Computed values

Within PET-OMAD-S (machine-learned potential), CaZnAl (Imma) is found to have a shear modulus (Hill average) of 34.28 GPa, a Young's modulus (Hill average) of 84.42 GPa, a Poisson's ratio (Hill average) of 0.231, a longitudinal speed of sound in a polycrystal of 5.156 km/s, a transverse speed of sound in a polycrystal of 3.049 km/s and an elastic Debye temperature of 371.2 K.
Within N12, trigonal RbHgScF₆ (P312) (remark: without LO-TO splitting) is found to have a top optical phonon of 479 cm⁻¹.
tetragonal germanium ditelluride (I4/mmm) was studied in SCAN+rVV10, where its energy of formation equals 0.04 eV per atom.
trigonal Tl₃Ga₃S₃Te₂Se (P31m) was studied in rVV10, where its calculated smallest direct gap equals 0.245 eV.
ZrNiAuAl (P-3m1) was studied in r²SCAN, where its lattice constant a equals 4.262 Å, its lattice constant c equals 8.388 Å, its density equals 9.407 g/cm³ and its mean distance to the nearest neighbour equals 2.558 Å.
Within GGA-PBEsol, Ba2Mg2SiGe (Pmc21) is found to have a shear modulus (Hill average) of 24.34 GPa, a Young's modulus (Hill average) of 59.92 GPa, a Poisson's ratio (Hill average) of 0.231, a longitudinal speed of sound in a polycrystal of 3.997 km/s, a transverse speed of sound in a polycrystal of 2.365 km/s and an elastic Debye temperature of 260.1 K.
BaSO4 (Cmcm) was studied in LDA, where its calculated smallest direct gap equals 5.545 eV.
Within EAM (force field), trigonal Pt₃Au₂Cu (P3̄m1) (-1.5% uniaxial strain along [1-100], other dimensions held) is found to have a lowest optical phonon at the zone centre (negative if imaginary) of 30.78 cm⁻¹.
Within GGA-PBEsol, SrSi2 (R-3m) is found to have an elastic Debye temperature of 387.1 K. As measured, SrSi2 (P4332) has a Debye temperature of 380 K (polycrystal, from elastic constants, quoted from Hashimoto et al.).
FeSi-type RuSi (P213) (-1.5% uniaxial strain along [001]) was studied in rVV10, where its volume equals 13.5 Å³ per atom.
Ba2MgPd (R3m) was studied in SG4, where its energy of formation equals -0.29 eV per atom.
tetragonal AgCuAl₄ (P4/mmm) (on the lattice of AgCuGa4) was studied in LDA, where its density of states within about 0.2 eV of the Fermi level equals 0.249 states/eV per atom.
Within HSE, trigonal ZnYAl₄ (P3̄m1) is found to have a calculated band gap of 0.00 eV.
Within MACE-MPA-0 (machine-learned potential), rhombohedral ordered In₀.₅GaAl₀.₅O₃ (R3̄) is found to have a volume of 10.8 Å³ per atom.
Within GGA-PBEsol, cubic Rb₂SCl₆ (Fm3̄m) (on the lattice of Rb2SeCl6) is found to have a lowest optical phonon at the zone centre (negative if imaginary) of 42.46 cm⁻¹, a mean electronic relative permittivity of 3.538, a long-wavelength refractive index (mean over directions) of 1.881 and a birefringence (extraordinary less ordinary index) of 0.000.
Within GGA-PBEsol, Mg2Si2P3Bi (C2) (remark: without LO-TO splitting) is found to have a top optical phonon of 466 cm⁻¹.
Na3Ag3SbAs (R3m) was studied in r²SCAN, where its calculated band gap equals 0.47 eV.
Within r²SCAN, NiCuSn4 (P4/mmm) (+1.2% shear strain between [110] and [001]) is found to have a density of states within about 0.2 eV of the Fermi level of 0.345 states/eV per atom, an energy relative to the unstrained cell of 0.219 meV/atom and a shear stress of 0.285 GPa.
Within r²SCAN, orthorhombic ordered In₀.₂₅Ga₀.₅Al₀.₂₅Sb (Amm2) is found to have a hole mass (harmonic mean over directions) of 0.078 m_e.
Within HSE, beta-bismuth tetratitanate (+2% biaxial strain in the (001) plane) is found to have a lattice constant a of 15.01 Å, a lattice constant b of 3.835 Å, a lattice constant c of 10.19 Å, a density of 6.188 g/cm³, a mean distance to the nearest neighbour of 1.942 Å and a shortest distance from Bi to its first shell of neighbours of 2.119 Å. In the lab, unstrained Bi2Ti4O11 (C2/c) shows a density of 6.1 g/cm³ (single crystal, pycnometric).
orthorhombic ZrMoSi₄C₆ (Pmm2) was studied in r²SCAN (remark: without LO-TO splitting), where its top optical phonon equals 862 cm⁻¹.
Within mBEEF, tetragonal Ca₃Cu₂Ga (P4/mmm) is found to have a density of states within about 0.2 eV of the Fermi level of 0.626 states/eV per atom.
Within GGA-PBEsol, tetragonal Ba₂Zn (I4/mcm) is found to have a density of states within about 0.2 eV of the Fermi level of 1.121 states/eV per atom, a shear modulus (Hill average) of 7.25 GPa, a Young's modulus (Hill average) of 18.93 GPa, an elastic constant C11 of 30.78 GPa, an elastic constant C12 of 10.84 GPa and an elastic constant C13 of 8.26 GPa.
hexagonal NbCuZn (P6̄m2) (on the lattice of NbIrZn) was studied in HSE, where its calculated band gap equals 0.00 eV.